| compound | space group | system | theory | remark | result | experiment |
|---|---|---|---|---|---|---|
| potassium ferrite | C2/c | - | r²SCAN+U | - | formation energy from the elements -1.63 eV per atom | KFeO2 (Pbca): formation enthalpy = -691 kJ/mol (298 K, thermochemical tables) |
| Pb2MnSi2O7Br | P4bm | - | HSE06 | - | largest local moment 3.25 μB; saturation magnetisation μ_0M_s 0.00 T; magnetic energy difference ΔE = E_other − E_FM (lowest-energy other order) -45 meV per magnetic atom | - |
| Pt2TeSe4 | P-1 | no spin | r²SCAN+rVV10 | - | formation energy from the elements -0.35 eV per atom | - |
| Ac4AgGeP3 | R3m | (21-31) surface | r²SCAN+rVV10 | - | surface energy γ 0.82 J/m² | - |
| Ta2FeTe6 | C2/m | - | r²SCAN+rVV10 | - | net magnetic moment μ 0.27 Bohr magnetons per atom | - |
| ZnSnP2 | Pna21 | - | r²SCAN | - | ρ 4.52 g cm⁻³; energy relative to competing phases 10 meV per atom; energy of cohesion 3.14 eV per atom | ZnSnP2 (chalcopyrite, I-42d): density = 4.53 g/cm³ (from lattice constants) |
| BaGeP3 | Cmcm | - | r²SCAN | - | calculated lowest direct bandgap 0.80 eV | - |
| Ta3TiC | P2_1/m | - | r²SCAN | - | cell volume per atom 15.2 Å3/atom | - |
| NiSb2Te5 | C2/m | - | r²SCAN+rVV10 | - | net magnetic moment μ 0.00 Bohr magnetons per atom | - |
| Ti7MgO12 | C2/c | double counting: fixed, bands: r2scan, kelvin: 600 | r²SCAN+DMFT at 600 K with a fixed double counting | - | share of the density of states projected onto magnetic ions at the poorer gap edge in dynamical mean-field theory (0 if there is no gap or a wide band sets it) 0.00 % | - |
| Co2Bi2O5 | Pc | - | r²SCAN+U+rVV10 | - | formation energy from the elements -1.17 eV per atom | - |
| high-pressure clinoenstatite (MgSiO3) | C2/c | - | r²SCAN | - | compression modulus 121 GPa | bulk modulus = 104 GPa (clinoenstatite HP-C2/c, high-pressure phase) |
| VNb2O7 | Cm | - | r²SCAN+U+rVV10 | the magnetic order is undecided | net magnetic moment μ 0.10 Bohr magnetons per atom | - |
| Si3As2Se3 | P-4 | - | r²SCAN+rVV10 | - | net magnetic moment μ 0.00 Bohr magnetons per atom | - |
| HgAs2 | P41212 | - | HSE06 | - | formation energy from the elements 0.00 eV per atom | - |
| Th4Sr2H13 | P3m1 | - | r²SCAN | - | cell volume per atom 13.6 Å3/atom | - |